r²SCAN+U predicts that monoclinic AlTi$_3$B$_6$O$_{16}$ [Cm, no. 8] has a volume of 8 Å³ per atom. DFT (r2SCAN) gives cubic CoNi$_6$Pd [Fm-3m, no. 225] a density of 9.52 g/cm³, an energy above competing phases of 43 meV/atom, a cohesive energy of 4.54 eV/atom and a states at Fermi level of 0.92 per eV per atom. DFT (r2SCAN) predicts that a monoclinic Bi$_4$Sc$_2$In$_6$Ga$_4$O$_{21}$(010) slab [Cm, no. 8] has a work function of 3.8 eV. hybrid DFT (HSE06) predicts that BaC2O5 [Pc] has a static permittivity of 7. DFT (r2SCAN) predicts that tetragonal LiPd$_4$O$_5$ [P4$_2$/mmc, no. 131] has a density of 7.10 g/cm³, a cohesive energy of 3.99 eV/atom and a states at Fermi level of 0.345 per eV per atom. r²SCAN+rVV10 predicts that a trigonal copper ditelluride(11-20) slab [P-3m1, no. 164] has a surface energy of 0.5 J/m². DFT (r2SCAN) predicts that LiC6 [P6/mmm] has a resistivity at 300 K of 3 μΩ cm. When it is measured, the resistivity is 55.6 μΩ cm (along c, 300 K, stage 1). DFT (r2SCAN) gives cubic Li$_5$Cu$_{12}$Al$_{12}$ [I-43m, no. 217] (wavelength: 1240, thickness: 10) a least plasma energy over polarisations of 3.43 eV, a ratio of the second-greatest to the greatest of the three principal plasma energies of 1, a reflectance at 1240 nm of 82 %, a plasmonic quality −ε1/ε2 at 1240 nm of 0.62, a lightness L* of 87 and a redness a* of 6. r²SCAN+rVV10 predicts that a tetragonal hafnium tetrafluoride(213) slab [I4/mmm, no. 139] has a surface energy of 0.3 J/m². DFT (r2SCAN) predicts that monoclinic NaCaTiTaO$_6$ [Pc, no. 7] has a shear modulus of 95 GPa and a Young's modulus of 237 GPa. r²SCAN+rVV10 predicts that a trigonal Li$_5$Au$_5$Sb(11-20) slab [P3m1, no. 156] has a work function of 4.0 eV. DFT (r2SCAN) predicts that cubic trinickel phosphide [I-43d, no. 220] (spin polarisation off) has an energy of formation of -0.3 eV per atom. In experiments on Ni3P (I-4), the formation enthalpy is -200.2 kJ/mol, or -0.5187 eV/atom (298 K, relative to white phosphorus). r²SCAN+U predicts that monoclinic Cs$_3$Cu$_5$O$_4$ [P2$_1$/c, no. 14] has a density of 4.71 g/cm³ and an energy above competing phases of -4 meV/atom. DFT (r2SCAN) predicts that a trigonal ordered Ba$_{0.5}$Sr$_{0.5}$CuAs(0001) slab [P-3m1, no. 164] has a surface energy of 0.9 J/m². DFT (r2SCAN) gives Ti2Nb3Cd5 [Amm2] a net moment of 0.0 μB per atom. r²SCAN+rVV10 gives cubic Ru$_2$NbIn [Fm-3m, no. 225] an energy of formation of -0.4 eV per atom. DFT (r2SCAN) gives B2 LiAg a shear modulus of 13 GPa and a Young's modulus of 36 GPa. r²SCAN, with independent particles predicts that tetragonal TaSiAs [P4/nmm, no. 129] has a film's extinction coefficient k at 193 nm of 3.49, a film's refractive index n at 193 nm of 2.09 and a thickness for an optical density of 3 at 193 nm of 29 nm. Boltzmann equation in the hybrid HSE06 predicts that orthorhombic calcium gallate [Pnma, no. 62] (temperature: 300) has a mean lattice thermal conductivity in HSE06 at 300 K of 6.48 W/(m K), a lattice thermal conductivity in its worst direction at 300 K by the Boltzmann equation in HSE06 of 5.00 W/(m K), a ratio of the best direction's lattice thermal conductivity to the worst's at 300 K by the Boltzmann equation in HSE06 of 1.64, a mean width of the phonons, as a share of their frequency, in HSE06 at 300 K of 2.3 % and a share of the lattice thermal conductivity that is tunnelling between modes at 300 K by the Boltzmann equation in HSE06 of 7.00 %. r²SCAN+U gives KCuFe2O4 [P-6m2] a bulk modulus of 134 GPa. AMSET without the carriers' screening of phonons (r²SCAN's bands fitted to HSE06's, with spin-orbit coupling) predicts that tetragonal RaLa$_2$ZnTe$_5$ [I4/mcm, no. 140] (temperature: 900, bands: hse06, carriers: electrons, doping: 19) has a mobility of electrons at 900 K by AMSET of 8 cm²/(V s), a mobility of electrons at 900 K by AMSET along the second-best axis of 11 cm²/(V s), a share of polar phonons in the pure crystal's scattering of electrons at 900 K of 98 %, a rate at which polar phonons scatter electrons in the pure crystal at 900 K of 399.9 per ps, a mobility with 10¹⁹ electrons per cm³ at 900 K by AMSET of 8 cm²/(V s) and a conductivity with 10¹⁹ electrons per cm³ at 900 K by AMSET of 12 S/cm. Boltzmann equation in the hybrid HSE06 gives trigonal Ni$_2$Cr$_2$Ge$_2$O$_9$ [P-3c1, no. 165] (temperature: 300) a mean width of the phonons, as a share of their frequency, at 300 K by the Boltzmann equation in HSE06 of 1.02 % and a share of the lattice thermal conductivity that is tunnelling between modes at 300 K by the Boltzmann equation in HSE06 of 3.34 %. hybrid DFT (HSE06) predicts that tetragonal MnTiN$_2$ [I-42d, no. 122] has a calculated band gap of 1.8 eV. DFT (r2SCAN) gives monoclinic Cs$_3$Nb$_2$SbO$_6$F$_6$ [P2/c, no. 13] a bulk modulus of 72 GPa. PBE0 gives BeCl2 [P213] a volume of 21 Å³ per atom. As measured, BeCl2 (Ibam) has a volume of 22.58 Å³/atom (diffraction). r²SCAN+rVV10 predicts that orthorhombic SrSi$_2$O$_5$ [Pnma, no. 62] has a density of 3.43 g/cm³, an energy above competing phases of 21 meV/atom and a cohesive energy of 6.40 eV/atom. Boltzmann equation in r²SCAN, with Cu's mass set to 197 gives delafossite copper aluminum oxide [R-3m, no. 166] (temperature: 300, mass of: Cu, mass: 197.0) a share of the lattice thermal conductivity that is tunnelling between modes at 300 K by the Boltzmann equation in r2SCAN, with one element's mass changed of 0.25 %, a share of the heat-carrying phonons' scattering that is by four-phonon collisions at 300 K by the Boltzmann equation in r2SCAN, with one element's mass changed of 9.7 %, a free path beyond which half of the heat is carried at 300 K by the Boltzmann equation in r2SCAN, with one element's mass changed of 118.9 nm, a lattice thermal conductivity along a at 300 K by the Boltzmann equation in r2SCAN, with one element's mass changed of 54.34 W/(m K), a lattice thermal conductivity along b at 300 K by the Boltzmann equation in r2SCAN, with one element's mass changed of 54.34 W/(m K) and a lattice thermal conductivity along c at 300 K by the Boltzmann equation in r2SCAN, with one element's mass changed of 74.93 W/(m K). r²SCAN+U predicts that RbTi2V3O12 [R-3c] has an energy of formation of -2.7 eV per atom. DFT (r2SCAN) predicts that trigonal Na$_3$VMn$_6$Ga$_2$As$_8$ [P-3m1, no. 164] has a shear modulus of 23 GPa and a Young's modulus of 60 GPa. DFT (r2SCAN) gives monoclinic tristrontium magnesium disilicate [C2/c, no. 15] a net moment of 0.0 μB per atom. rev-vdW-DF2 gives rhombohedral B$_2$OS$_2$ [R-3m, no. 166] a density of 2.62 g/cm³ and an energy above competing phases of 7 meV/atom. r²SCAN+rVV10 predicts that rhombohedral Bi$_2$MoTe$_2$ [R-3m, no. 166] has a largest atomic moment of 2.23 μB, a magnetisation of 0.00 T, a size of the spin polarisation at Fermi level of 0.00 % and a lead of parallel spins over the best other order of -6 meV per magnetic atom.